{"compound": "KBBF (KBe2BO3F2)", "space_group": "R32", "method": "LDA", "theoretical min. direct gap [eV]": 5.838, "experimental value": "optical gap = 8.43 eV (UV absorption edge)"}
{"compound": "HfGe2SiO8", "space_group": "P3", "method": "PBE", "theoretical min. direct gap [eV]": 4.191}
{"compound": "ordered Cs0.5K0.5F", "space_group": "P4/mmm", "system": "on the lattice of CsRbF2", "method": "LDA", "theoretical min. direct gap [eV]": 4.620}
{"compound": "Mg2ZnO3", "space_group": "P-3m1", "method": "GW (G₀W₀@PBEsol)", "theoretical min. direct gap [eV]": 5.313}
{"compound": "ordered Ga0.5Al0.5N", "space_group": "P3m1", "system": "+1.5% uniaxial strain along [1-100], other dimensions held", "method": "HSE06@PBE", "theoretical min. direct gap [eV]": 4.064}
{"compound": "ZrSiC2", "space_group": "R3m", "system": "+2.25% uniaxial strain along [0001]", "method": "HSE06@PBE", "theoretical min. direct gap [eV]": 1.764}
{"compound": "ordered Sr0.5Ca0.5H2", "space_group": "Pmn2_1", "method": "PBEsol+D3(BJ)", "theoretical min. direct gap [eV]": 3.548}
{"compound": "LiHTe", "space_group": "Pmc21", "method": "HSE06@PBE", "theoretical min. direct gap [eV]": 2.896}
{"compound": "ordered LiCl0.8Br0.2", "space_group": "Immm", "method": "HSE06@PBE", "theoretical min. direct gap [eV]": 6.860}
{"compound": "InGaAl2N4", "space_group": "Pm", "method": "rSCAN", "theoretical min. direct gap [eV]": 2.034}
{"compound": "In3Ga2AlN6", "space_group": "Cm", "method": "PBEsol", "theoretical min. direct gap [eV]": 0.681}
{"compound": "cubic aluminum nitride", "space_group": "F-43m", "system": "+2% biaxial strain in the (111) plane, other dimensions held", "method": "PBE+D3(BJ)-ATM", "theoretical min. direct gap [eV]": 3.693, "experimental value": "AlN (F-43m): smallest direct gap = 5.93 eV (film, spectroscopic ellipsometry)"}